First-principles data

orthorhombic sodium metatantalate in Amm2, no. 38; GGA-PBE; energy of formation: -2.65 eV per atom [experimental value: NaTaO3 (orthorhombic perovskite, Pnma): formation enthalpy -1378 kJ/mol (powder, 298 K, oxide melt solution calorimetry with thermochemical cycle)]
rhombohedral ordered W<sub>0.5</sub>Mo<sub>0.5</sub>S<sub>2</sub> in R3m, no. 160, +3% uniaxial strain along [11-20]; PBE+D3(BJ); mean transverse strain: -0.668 %
monoclinic HfSiC<sub>2</sub> in Pm, no. 6; GGA-PBEsol; energy of formation: -0.32 eV per atom
monoclinic ordered Ge<sub>0.75</sub>Si<sub>0.25</sub> in C2/m, no. 12, +1% uniaxial strain along [001]; GGA-PBEsol; calculated smallest direct gap: 0.309 eV
Ga3Al5As8 in P3m1, +1.2% biaxial strain in the (11-20) plane; PET-MAD-S 1.6 (machine-learned potential); energy relative to the unstrained cell: 2.916 meV/atom; mean in-plane stress, positive in tension: 1.687 GPa
CrGaF5 in Immm; MACE-MPA-0 (machine-learned potential); lowest optical phonon at the zone centre (negative if imaginary): -85.17 cm⁻¹
trigonal Mn<sub>2</sub>ScInO<sub>6</sub> in P-3m1, no. 164, spins alternating (0001) planes; optB88-vdW (remark: doubtful: it includes the strain energy of another functional's geometry); energy relative to the ferromagnetic start: -1.22 meV per Mn atom
CdZnTe2 in P3m1; Stillinger-Weber (force field); volume: 31.0 Å³ per atom
hexagonal CdPbS<sub>2</sub> in P-6m2, no. 187; r2SCAN+rVV10; volume: 31.2 Å³ per atom
trigonal BiTiLaO<sub>6</sub> in P312, no. 149; SevenNet-l3i5 (machine-learned potential); shear modulus (Hill average): 42.60 GPa; Young's modulus (Hill average): 114.0 GPa; elastic constant C11: 210.1 GPa; elastic constant C12: 118.9 GPa; elastic constant C13: 81.39 GPa; elastic constant C33: 126.9 GPa
cubic hafnium(IV) selenide in Pa-3, no. 205, at 2 GPa; PBE+D3(BJ); calculated band gap: 0.00 eV [experimental value: HfSe2 (P-3m1) at ambient pressure: band gap 1.0 eV (295 K, scanning tunnelling spectroscopy)]
P4S5 in P21/m, +1.8% shear strain between [100] and [010]; r2SCAN+D3(BJ) (remark: doubtful); mean electron mass: 0.86 electron masses
trigonal ordered Ga<sub>0.5</sub>Al<sub>0.5</sub>P in P3m1, no. 156; PET-OMAD-S (machine-learned potential); energy of formation: -0.48 eV per atom
Ti2MnFe in P4/mmm; DFT-LDA; volume: 12.2 Å³ per atom
monoclinic ordered Hf<sub>0.5</sub>Zr<sub>0.5</sub>O<sub>2</sub> in Pc, no. 7, +1.6% biaxial strain in the (001) plane; PET-OMAD-S (machine-learned potential); energy relative to the unstrained cell: 7.320 meV/atom; mean in-plane stress, positive in tension: 6.735 GPa
cubic ZnTi<sub>3</sub> in Pm-3m, no. 221; PET-OMat-S (machine-learned potential); energy of formation: -0.12 eV per atom